DFT results

We ran HSEsol on orthorhombic Sr2Si [Pnma] and found that its static εr is 24.2.
When ordered Hg0.4Cd0.4Zn0.2Se [#5] is calculated with HSEsol, the mean atomic volume is 26.8 Å³ per atom.
We ran G0W0 with spin-orbit coupling on Sn6SiO8 [#186] and found that its calculated band-gap energy is 3.19 eV.
We ran DFT-HSE06 on BaZnO2 [P3121] and found that its mean atomic volume is 16.8 Å³ per atom. In experiments on BaZnO2 (P3121), the volume is 16.84 Å³/atom (diffraction).
We ran DFT-r2SCAN on Be4Te3Se [I-42m] (temperature: 300) and found that its max. principal κL (300 K, BTE, r2SCAN) is 39.93 W/(m·K), its direction-averaged phonon thermal conductivity of the isotopically pure crystal at 300 K from the Boltzmann transport equation with r2SCAN is 57.60 W/(m·K), its r2SCAN BTE 4ph share of heat-carrying phonon scattering at T = 300 K is 6.2 %, its mean free path above which phonons carry half of the heat at 300 K (Boltzmann transport, r²SCAN) is 157.3 nm, its lattice thermal conductivity along the a axis at 300 K from the Boltzmann transport equation with r2SCAN is 39.93 W/(m·K) and its b-axis κl at T = 300 K obtained by solving the BTE with the r²SCAN functional is 39.93 W/(m·K).
We ran phonons at Γ and the response to a field (r2SCAN) on Cu2SiTe3 [Cc] and found that its DC dielectric constant specified in the AMSET settings is 15.9 and its effective polar optical phonon energy is 27 meV.
We ran DFT-HSE06 on AgZnInTe3 [#122] and found that its calculated minimum vertical gap between the valence and conduction bands is 1.21 eV.
When the (110) surface of Sc3AuO [#74] is calculated with r2SCAN+rVV10, the E_vac − EF is 4.17 eV.
We ran r2SCAN, from the optical spectrum on SmAu2Si2 [#139] (wavelength: 450, thickness: 10) and found that its intraband plasma energy ħω_p is 5.15 eV.
When Ru2Al3 [#139] is calculated with DFT-r2SCAN, the mass per unit volume is 6.93 g/cm3, the signed distance to the hull of all other phases (positive above) is -19 meV atom⁻¹ and the Fermi-level density of states is 0.23 per eV per atom.
When the (101) surface of TiV2Cr [#71] is calculated with DFT-r2SCAN, the E_vac − EF is 3.96 eV.
We ran DFT-r2SCAN on SmIrSb [Pnma] and found that its bulk elastic modulus is 131 GPa.
When Y2ThCo [#62] is calculated with Meep, on r2SCAN, the extinction ratio of the wire-grid polariser at a wavelength of 193 nm is 10.2 dB and the transmission of the wire grid at 193 nm is 25 %.
We ran DFT-r2SCAN on Ga2GeSe [#122] and found that its modulus of elasticity in shear is 36 GPa and its Young's modulus is 89 GPa.
When KNa8In4 [I4/mmm] is calculated with DFT-r2SCAN, the formation energy is -0.14 eV/atom.
When Co3Zn5 [#123] is calculated with r2SCAN+DMFT at 600 K with a fixed double counting (remark: with mostly assumed scattering), the electronic thermal conductivity κe in the paramagnetic state at 600 K from DMFT is 30.5 W/(m·K).
We ran r2SCAN+rVV10 on rubidium disulfide (Rb2S2) [#189] and found that its bulk elastic modulus is 20 GPa.
We ran DFT-PBEsol on the (0001) surface of LaAuCd [P-62m] and found that its surface energy σ is 1.08 J/m^2.
We ran r2SCANh on rubidium tungstate (Rb2WO4) [#62] and found that its net spin moment is 0.00 μ_B/atom.
We ran DFT-r2SCAN on the (2-1-12) surface of Ti6ON2 [#162] and found that its E_vac − EF is 3.12 eV.
We ran DFT-r2SCAN on HfTiZnN [#63] and found that its bulk elastic modulus is 169 GPa.
When the (10-17) surface of Pt2AuPb4 [#166] is calculated with DFT-r2SCAN, the E_vac − EF is 4.07 eV.
When the (301) surface of TiB [Pnma] is calculated with DFT-r2SCAN, the E_vac − EF is 4.09 eV.
When the (010) surface of Mn3Fe13 [#38] is calculated with DFT-r2SCAN, the surface energy σ is 2.25 J/m^2.